When Nb8Fe (Fmmm) is calculated with MACE-MPA-0 (machine-learned potential) (remark: without LO-TO splitting), the ω_max(Γ) is 207 cm^-1.
We ran r2SCAN meta-GGA on Fe2NiAlC (P4/mmm) (remark: doubtful; without LO-TO splitting) and found that its ω_max(Γ) is 679 cm^-1.
We ran SevenNet-l3i5 (machine-learned potential) on CdCoO2 (P4/nmm) (remark: not the ground state; without LO-TO splitting) and found that its ω_max(Γ) is 467 cm^-1.
When SiMnSe4 (C2/m) is calculated with rVV10 (remark: without LO-TO splitting), the ω_max(Γ) is 346 cm^-1.
We ran SevenNet-0 (machine-learned potential) on ordered Cd0.75Zn0.25S0.5Te0.5 (P3m1) (remark: without LO-TO splitting) and found that its ω_max(Γ) is 256 cm^-1.
Experimentally, Se (P3121) has a highest zone-centre phonon of 233 cm⁻¹ (trigonal, vibrational spectroscopy). We ran r2SCAN+D3(BJ) on trigonal Se (P3_121) (remark: without LO-TO splitting) and found that its ω_max(Γ) is 234 cm^-1.
We ran PET-OMAD-S (machine-learned potential) on Au2PdSn4 (R-3m) (remark: without LO-TO splitting) and found that its ω_max(Γ) is 182 cm^-1.
We ran SevenNet-0 (machine-learned potential) on MnAg2 (C2/m) (remark: without LO-TO splitting) and found that its ω_max(Γ) is 179 cm^-1.